crystal; space group; system; theory; remark; volume per atom [Å^3/atom]; lab value
fcc Ca; Fm-3m; at 1 GPa; MEAM (force field); -; 41.4; Ca (Fm-3m) at ambient pressure: volume = 43.34 Å³/atom (diffraction)
Na2CoAlO4; C2/m; -; PET-MAD-S 1.6 (machine-learned potential); -; 9.3; -
KMnF5; Cmce; -; PBE+U; -; 16.8; -
PbCdSSe; P-6m2; -; PBE+D3(BJ); -; 32.2; -
Co2Al13Cd; Amm2; -0.5% (001) biaxial strain; WC; -; 16.1; -
CuPt-ordered Ga0.5Al0.5As; R3m; -; PBEsol+D3(BJ); -; 22.4; -
SnGe2Si3N8; Pm; at 5 GPa; GGA-PBEsol; -; 11.6; -
Ni3Fe; Pmmn; +1% (001) biaxial strain; GGA-PBE; -; 11.2; unstrained Ni3Fe (Pm-3m): volume = 11.14 Å³/atom (diffraction)
Al2O3; R-3; -; AM05; -; 9.0; Al2O3 (R-3c): volume = 8.53 Å³/atom (diffraction)
CoPtGe2; P21; -; DFT-LDA; -; 14.1; -
Ta4WTiC6; C2/m; -; vdW-DF-cx; -; 10.8; -
CsCl-type NiAl; -; -; AM05; -; 11.8; volume = 11.96 Å³/atom (diffraction)
ordered Ga0.75Al0.25P; Amm2; at 3 GPa; DFT-LDA; -; 19.5; -
Ga6NP5; C222; +2.4% (001) biaxial strain; GGA-PBE; -; 19.6; -
half-Heusler NbCoSb; F-43m; -; r²SCAN; -; 17.4; -
SiGe; Cm; -; CHGNet 0.3.0 (machine-learned potential); -; 22.1; -
Ba2SnPbO6; P4/mmm; -3% (100) biaxial strain; PET-MAD-S 1.6 (machine-learned potential); -; 14.4; -
PbFe2SnO6; P4/mmm; at 1.5 GPa; GGA-PBEsol; -; 10.9; -
ordered K0.5Na0.5Cl; P-3m1; -; rev-vdW-DF2; -; 26.3; -
KYF4; R-3m; -1.2% strain applied along the [11-20] axis; PET-MAD-S 1.6 (machine-learned potential); -; 15.8; unstrained KYF4 (P32): volume = 16.39 Å³/atom (293 K, diffraction)
Ta2PtCu; P4/mmm; -; EAM (force field); doubtful: it relaxed to a cell whose proportions differ from the given one's by over 8%; 15.9; -
ordered Ga0.75Al0.25Sb; P3m1; -; PET-OMAD-S+D3(BJ) (machine-learned potential); -; 27.6; -
NaLaTi2O6; I-42m; -; BLYP; -; 12.2; -
Sc2Ge2Te5; P-3m1; -; rev-vdW-DF2; -; 28.5; -
ScZnAlO4; R3m; -3% biaxial strain in the (0001) plane; PW91; -; 10.7; -
MnGeS2; C2/m; -0.5% (001) biaxial strain; MACE-MPA-0 (machine-learned potential); -; 18.9; -
Mg3H4O5; P-3m1; +1% strain applied along the [1-100] axis; rev-vdW-DF2; -; 8.4; -
defect pyrochlore AgTaO3; -; -; MACE-MPA-0 (machine-learned potential); -; 14.6; AgTaO3 (R3c): volume = 12.10 Å³/atom (diffraction)
In2O3; P3121; +1% (11-20) biaxial strain; GGA-PBEsol; -; 12.4; unstrained In2O3 (R-3c): volume = 12.61 Å³/atom (diffraction)
Ba3Mg2Hf3Sb10; Amm2; -; GGA-PBE; -; 28.3; -
CrZrCN; Cm; -; GGA-PBEsol; -; 10.4; -
BaSrTi2O6; P4/mmm; -0.8% strain applied along the [001] axis; GGA-PBE; -; 12.6; -